Simulation summary

DFT-PBEsol predicts that Li2N2Zr (#164) (remark: without LO-TO splitting) has an ω_max(Γ) of 628 cm-1. DFT-PBEsol gives C2SiTi (#115) (remark: without LO-TO splitting) an ω_max(Γ) of 762 cm-1. DFT-PBEsol predicts that TiSi2C3 (I-4m2) (remark: without LO-TO splitting) has an ω_max(Γ) of 822 cm-1. DFT-PBE predicts that NbZn2 (#227) (remark: without LO-TO splitting) has an ω_max(Γ) of 324 cm-1. PET-OMat-S (machine-learned potential) predicts that MoSiW (#216) (remark: without LO-TO splitting) has an ω_max(Γ) of 243 cm-1. PET-OMAD-S (machine-learned potential) gives CsCl-type AgLi (#221) (remark: without LO-TO splitting) an ω_max(Γ) of 338 cm-1. DFT-PBEsol predicts that O2Ti(B) (#12) (remark: without LO-TO splitting) has an ω_max(Γ) of 838 cm-1. Experiment gives TiO2 (C2/m) a highest zone-centre phonon of 857 cm⁻¹ (nanostructure, Raman spectroscopy). PET-OMat-S (machine-learned potential) predicts that AlCuNbRh (#99) (remark: without LO-TO splitting) has an ω_max(Γ) of 309 cm-1. DFT-PBEsol predicts that Mo2TaW (#216) (remark: without LO-TO splitting) has an ω_max(Γ) of 236 cm-1. PET-OMAD-S (machine-learned potential) gives half-Heusler MgNiSb (F-43m) (remark: without LO-TO splitting) an ω_max(Γ) of 260 cm-1. PET-OMAD-S (machine-learned potential) predicts that ordered Ga0.25Al0.75N (#115) (remark: without LO-TO splitting) has an ω_max(Γ) of 803 cm-1. DFT-r2SCAN predicts that NWZr (#156) (remark: without LO-TO splitting) has an ω_max(Γ) of 548 cm-1. DFT-r2SCAN predicts that AlB2-type B2Sc (P = 3 GPa) (remark: without LO-TO splitting) has an ω_max(Γ) of 774 cm-1. DFT-PBEsol gives CsCl-type AgCd (remark: without LO-TO splitting) an ω_max(Γ) of 139 cm-1. PET-OMat-S (machine-learned potential) gives ZrN (P63/mmc) (remark: without LO-TO splitting) an ω_max(Γ) of 617 cm-1. PET-OMAD-S (machine-learned potential) predicts that BaGaHSn (#156) (remark: without LO-TO splitting) has an ω_max(Γ) of 1151 cm-1.